We ran HISS on rhombohedral Cu₃In₄ intermetallic in R3̄m, No. 166 and found that its near-Fermi-level density of states (DOS, window half-width ≈ 0.2 eV) is 0.253 states/eV per atom.
When tetragonal NaLiGa₂S₄ (sodium lithium gallium sulfide) in I4̄, No. 82 is calculated with PET-OMAD-S (machine-learned potential), the C44 is 22.88 GPa, the ν_H is 0.333, the aggregate compressional wave velocity V_P is 4.549 km s⁻¹, the shear sound speed (polycrystalline) is 2.278 km s⁻¹ and the Debye characteristic temperature from elastic data is 273.9 K.
When rock-salt TaC in Fm-3m is calculated with optB86b-vdW, the near-Fermi-level density of states (DOS, window half-width ≈ 0.2 eV) is 0.316 states/eV per atom, the Fermi velocity averaged over the Fermi surface is 9.455 10⁵ m/s, the unscreened plasma energy averaged over polarisation directions is 8.198 eV and the ρ × λ (directional average) is 7.017 10⁻¹⁶ Ω m². In experiments on it, the plasma energy is 7.9 eV (fit to optical phase data).
We ran r2SCAN0+SOC on Cd4PbS4Se in R3m and found that its volume per atom is 27.5 Å3/atom.
We ran PBEsol on rhombohedral Au₂InSnSb₂ (gold indium tin antimonide) in R3m, No. 160 and found that its a-axis length is 4.685 Å, its c lattice constant is 23.63 Å, its density is 9.662 g/cc and its mean nearest-neighbor separation is 2.871 Å.
We ran vdW-DF-cx on NiNb in P21/m and found that its near-Fermi-level density of states (DOS, window half-width ≈ 0.2 eV) is 1.093 states/eV per atom and its Fermi velocity averaged over the Fermi surface is 2.975 10⁵ m/s.
We ran r2SCAN on rhombohedral Sn₃Si₄C₃ in R3m, No. 160 ((0001) biaxial strain, ε_∥ = +3%, ε_⊥ = 0) (remark: doubtful: the k-mesh, or the interpolation on it, may be too coarse; without LO-TO splitting) and found that its top zone-centre optical mode is 817 cm^-1.
We ran r2SCAN on rhombohedral SrAsH in R3m, No. 160 and found that its volume per atom is 22.4 Å3/atom.